We ran BEEF-vdW on Co3CuO in Pm-3m (remark: without LO-TO splitting) and found that its top zone-centre optical mode is 530 cm⁻¹.
When O₃PtSr in P6₃/mmc is calculated with HSE06, the formation enthalpy is -1.5 eV per atom.
We ran HSE06+D3(BJ) on BiS₂ in C2/m (ε_[001] = -1.6%, uniaxial) and found that its calculated minimum vertical band gap is 1.902 eV.
When AlBa₂OSr in P4/mmm is calculated with MACE-MPA-0 (machine-learned potential), the bulk elastic modulus is 35 GPa.
When CoCu₃Sc₄ in P4/mmm (biaxial ε∥ = -2.4%, (001) plane) is calculated with LDA (remark: doubtful), the total magnetic moment per atom is 0.0 Bohr magnetons per atom.
When Ir3Rh5 in P4/mmm is calculated with r2SCAN-L, the cell volume per atom is 14 A^3/atom.
When UPdAs2 in P4/nmm is calculated with r2SCAN-L, the total magnetic moment per atom is 0.4 Bohr magnetons per atom.
When Hf2FeAl in P4/mmm is calculated with PBEsol, the formation enthalpy is -0.3 eV per atom.
We ran PBEsol on CoRu₄V₅ in P4/mmm and found that its reflectance R at λ = 589 nm is 65.29 %, its n at 589 nm is 4.847, its extinction coefficient k at 589 nm is 4.656, its n at 193 nm is 0.746 and its extinction coefficient k at 193 nm is 2.703.
We ran HSE06 on SSe₂TeZn₄ in C222 and found that its calculated E_gap is 2.3 eV.
We ran r2SCAN on BCo₃ in I4̄2m and found that its total magnetic moment per atom is 1.1 Bohr magnetons per atom. Measurements on BCo3 (Pnma) find a saturation moment per atom of 0.84 μB (printed per 3d atom).
When GaCu2Ag in P4/mmm is calculated with r2SCAN, the c44 is 79.88 GPa.
When Pb₄Te₅Zn in C2/m is calculated with GFN1-xTB (tight binding), the cell volume per atom is 29 A^3/atom.
We ran CHGNet 0.3.0 (machine-learned potential) on Ba₂MnO₆W in I4/mmm (remark: not the ground state) and found that its cell volume per atom is 14 A^3/atom.
We ran MACE-MPA-0 (machine-learned potential) on CoIn₂NiSb₂ in R3m and found that its formation enthalpy is -0.1 eV per atom.
We ran HSE06+BSE on Al₃BN₅Sc in R3m and found that its binding energy of the first direct exciton is 0.754 eV, its energy of the first bright exciton is 3.486 eV and its real part of the complex refractive index at 589 nm with excitonic effects is 2.300.
We ran r2SCAN on Ca₃CuN₂O in P4/mmm (+3% uniaxial deformation along [001], cell otherwise fixed) and found that its electronic density of states near the Fermi level (within about 0.2 eV) is 0.551 states/eV per atom, its E_strained − E_unstrained is 9.152 meV per atom and its uniaxial stress σ (positive in tension) is 6.190 GPa.
When RbCuMnTe2 in I-4m2 (-1.2% uniaxial strain along [001]) is calculated with mBJ, the largest local magnetic moment (spin contribution) is 4.155 μ_B.
When BaNbO₈Sb₂ in P3̄m1 (using the BaNbP₂O₈ cell parameters) is calculated with MS-B86bl, the calculated E_gap is 0.0 eV.
When BrClSr in Cmmm is calculated with PBEsol, the cell volume per atom is 35 A^3/atom.
When D019 Fe₃Ge in P6₃/mmc (up-down-up-down spin configuration) is calculated with mBEEF, the electronic density of states near the Fermi level (within about 0.4 eV) is 0.852 states/eV per atom and the largest local magnetic moment (spin contribution) is 2.432 μ_B. As measured, Fe3Ge (hexagonal kagome, Mn3Sn type, P63/mmc) has an ordered moment of 2 μB (for Fe).
When Sn2Si4GeC in Pm is calculated with r2SCAN, the cell volume per atom is 21 A^3/atom.
We ran PBEsol on PdRh₅ in P3̄m1 and found that its electronic density of states near the Fermi level (within about 0.2 eV) is 1.385 states/eV per atom.
When C₆H₁₂ in P2₁/c (at 3 gigapascals) is calculated with non-SCC DFTB+LJ (tight binding), the calculated minimum vertical band gap is 14.83 eV.